With GGA-PBE, we obtain for trigonal Cd₂HgS₂Se (P3m1) a wavenumber of the lowest-lying optical phonon at the Brillouin zone centre (negative if imaginary) of 23.52 cm-1.
Calculations on ScInO3 (R3c) (-1.5% biaxial strain in the (0001) plane) with PBE0 yield a calculated direct gap Eg,dir of 5.026 eV.
With MACE-MPA-0 (machine-learned potential), we obtain for wurtzite HgTe (P63mc) an average volume per atom of 37 Å^3/atom. Experimentally, HgTe (F-43m) has a volume of 33.85 Å³/atom (diffraction).
With r²SCAN, we obtain for orthorhombic HfO₉Pb₃Ti₂ (Cmmm) (at 2 GPa) a cell length a of 5.635 Å, a b of 16.89 Å, a lattice parameter c of 4.006 Å, a calculated density of 9.054 g/cm^3, an average nearest-neighbor distance of 2.094 Å and a shortest Ti nearest-neighbour distance of 1.911 Å.
With GGA-PBEsol, we obtain for monoclinic O₈Si₃Ti (C2/m) a calculated direct gap Eg,dir of 1.705 eV.
With PET-OMAD-S (machine-learned potential), we obtain for LaBiAl2O6 (R32) (-0.75% biaxial strain in the (0001) plane) an average volume per atom of 11 Å^3/atom.
With PBE+U, we obtain for Sr2Fe2Zn5F18 (P-1) an average volume per atom of 13 Å^3/atom.
Calculations on tetragonal CaMg₂S₅Sn₂ (I4/mmm) with r²SCAN (remark: doubtful: it includes the strain energy of another functional's geometry) yield a formation energy per atom of -1.3 eV atom⁻¹.
Calculations on rhombohedral Ag₂Cu₃ (R-3m) with MACE-MPA-0 (machine-learned potential) yield a formation energy per atom of 0.1 eV atom⁻¹.
With GFN1-xTB (tight binding), we obtain for trigonal Si₃Sn (P3m1) a wavenumber of the lowest-lying optical phonon at the Brillouin zone centre (negative if imaginary) of 54.31 cm-1.
With MACE-MPA-0 (machine-learned potential), we obtain for orthorhombic HfO₆Sr₂Ti (Amm2) (+1.5% biaxial strain in the (100) plane) an E_strained − E_unstrained of 4.267 meV/atom and an average of the two in-plane principal stresses (tension taken as positive) of 3.241 GPa.
Calculations on monoclinic H₂LiO₂Rb (Pm) with PBE0@PBE yield a calculated direct gap Eg,dir of 5.512 eV.
With r²SCAN, we obtain for orthorhombic Cd₅SSe₃Te (Imm2) a formation energy per atom of -0.7 eV atom⁻¹.
Calculations on trigonal GeSi₅ (P3m1) (+2.25% biaxial strain in the (0001) plane) with PET-OMat-S (machine-learned potential) (remark: without LO-TO splitting) yield a top zone-centre optical mode of 484 cm-1.
With MACE-MPA-0+D3(BJ) (machine-learned potential), we obtain for rhombohedral MgGeN₂ (magnesium germanium nitride) (R3m) a wavenumber of the lowest-lying optical phonon at the Brillouin zone centre (negative if imaginary) of 142.7 cm-1.
Calculations on monoclinic Cl₂N₂NbW (Cm) with MACE-MPA-0 (machine-learned potential) (remark: doubtful: it includes the strain energy of another functional's geometry) yield a formation energy per atom of -0.5 eV atom⁻¹.